{"formula": "PdCo2Sn4", "sg": "R-3m", "xc": "PBEsol", "formation energy from the elements [eV per atom]": -0.22}
{"formula": "Li2O", "sg": "P4_2/mnm", "case": "-3.6% (110) biaxial strain, out-of-plane dimension fixed", "xc": "PET-OMat-S (machine-learned potential)", "energy difference ΔE with respect to the unstrained lattice [meV per atom]": 17.07, "half-trace of the in-plane stress tensor (compression negative) [GPa]": -8.621}
{"formula": "hcp Ir", "sg": "P6_3/mmc", "xc": "PBEsol", "volume per atom [Å³ per atom]": 14.1, "measured": "Ir (Fm-3m): volume 14.15 Å³/atom (diffraction)"}
{"formula": "Al5As2Sb3", "sg": "R3m", "xc": "PET-OMAD-S (machine-learned potential)", "remark": "without LO-TO splitting", "ω_max(Γ) [1/cm]": 353}